DFT results

Within PET-OMat-S (machine-learned potential), RhRu₂Ag [P3m1] is found to have a G_VRH of 91.06 GPa, a Hill-averaged Young's modulus of 236.1 GPa, an elastic stiffness c11 of 374.0 GPa, an elastic stiffness c12 of 135.9 GPa, an elastic stiffness c13 of 102.1 GPa and an elastic stiffness c33 of 322.6 GPa.
ordered Zn₀.₅Hg₀.₅Se₀.₅Te₀.₅ [P3m1] was studied in PBE, where its G_VRH equals 16.99 GPa, its Hill-averaged Young's modulus equals 45.05 GPa, its elastic stiffness c11 equals 65.83 GPa, its elastic stiffness c12 equals 33.84 GPa, its elastic stiffness c13 equals 26.56 GPa and its elastic stiffness c33 equals 83.56 GPa.
Mg3SSe2 [I-4m2] was studied in MACE-MPA-0 (machine-learned potential), where its G_VRH equals 18.25 GPa, its Hill-averaged Young's modulus equals 48.92 GPa, its elastic stiffness c11 equals 81.54 GPa, its elastic stiffness c12 equals 27.92 GPa, its elastic stiffness c13 equals 43.84 GPa and its elastic stiffness c33 equals 64.62 GPa.
Within PBEsol, ordered AlP₀.₅As₀.₅ [P3m1] is found to have a G_VRH of 42.59 GPa, a Hill-averaged Young's modulus of 108.4 GPa, an elastic stiffness c11 of 144.5 GPa, an elastic stiffness c12 of 51.29 GPa and an elastic stiffness c13 of 42.05 GPa.
SnSi₂ [Imma] was studied in GFN1-xTB (tight binding), where its G_VRH equals 29.30 GPa and its Hill-averaged Young's modulus equals 78.24 GPa.
Nb₃Zr₂N₅ [R3̄m] was studied in MACE-MPA-0 (machine-learned potential), where its G_VRH equals 86.84 GPa, its Hill-averaged Young's modulus equals 237.2 GPa, its elastic stiffness c11 equals 403.4 GPa, its elastic stiffness c12 equals 220.5 GPa, its elastic stiffness c13 equals 259.6 GPa and its elastic stiffness c33 equals 363.6 GPa.
Within PBE, ordered Ta₀.₅Nb₀.₅P [Imm2] is found to have a G_VRH of 112.6 GPa, a Hill-averaged Young's modulus of 283.8 GPa, a ν_VRH of 0.260, a longitudinal wave velocity of the polycrystalline aggregate of 6.306 km/s, a transverse sound velocity v_t of the polycrystalline aggregate of 3.590 km/s and an elastic-constant Debye temperature T_D of 471.9 K.
Ga₂InP₂As [Imm2] was studied in PBEsol, where its G_VRH equals 41.43 GPa, its Hill-averaged Young's modulus equals 104.5 GPa and its directional harmonic mean hole mass ⟨1/m_h*⟩⁻¹ equals 0.134 m0.
Within MEAM (force field), MnFe₂Ni [P3m1] is found to have a G_VRH of 53.49 GPa, a Hill-averaged Young's modulus of 145.0 GPa, an elastic stiffness c11 of 249.0 GPa, an elastic stiffness c12 of 140.2 GPa, an elastic stiffness c13 of 114.3 GPa and an elastic stiffness c33 of 267.8 GPa.
indium antimonide [F4̄3m] (in the GaSb lattice) was studied in PBE, where its G_VRH equals 18.40 GPa, its Hill-averaged Young's modulus equals 51.54 GPa, its elastic stiffness c11 equals 100.8 GPa, its elastic stiffness c12 equals 78.75 GPa and its elastic stiffness c44 equals 25.91 GPa. In the lab, unstrained InSb (F-43m) shows a shear modulus of 22.1 GPa (isotropic average of measured elastic constants), a C11 of 66.69 GPa (300 K, ultrasound) and a C12 of 36.5 GPa (300 K). In the lab, unstrained InSb (cubic ZnS structure, F-43m) shows a C44 of 30.2 GPa. In the lab, unstrained InSb (zincblende, F-43m) shows a Young's modulus of 61.9 GPa (isotropic polycrystal average).
Within PBEsol, Al3PBiSb [P3m1] (remark: doubtful) is found to have a G_VRH of 24.72 GPa, a Hill-averaged Young's modulus of 64.69 GPa, an elastic stiffness c11 of 88.85 GPa, an elastic stiffness c12 of 47.24 GPa, an elastic stiffness c13 of 30.44 GPa and an elastic stiffness c33 of 112.5 GPa.
RbF [Pm-3m] was studied in PBE, where its G_VRH equals 10.82 GPa, its Hill-averaged Young's modulus equals 28.84 GPa, its ΔE relative to the B1 phase equals 99.65 meV atom⁻¹ and its ν_VRH equals 0.332. As measured, RbF (NaCl structure, Fm-3m) has a Young's modulus of 33.35 GPa (polycrystal, 298 K, Voigt-Reuss-Hill average of single-crystal constants, from single-crystal elastic constants) and a Poisson's ratio of 0.299 (polycrystal, 298 K, Voigt-Reuss-Hill average of single-crystal constants, from single-crystal elastic constants). As measured, RbF (rocksalt, Fm-3m) has a shear modulus of 13 GPa.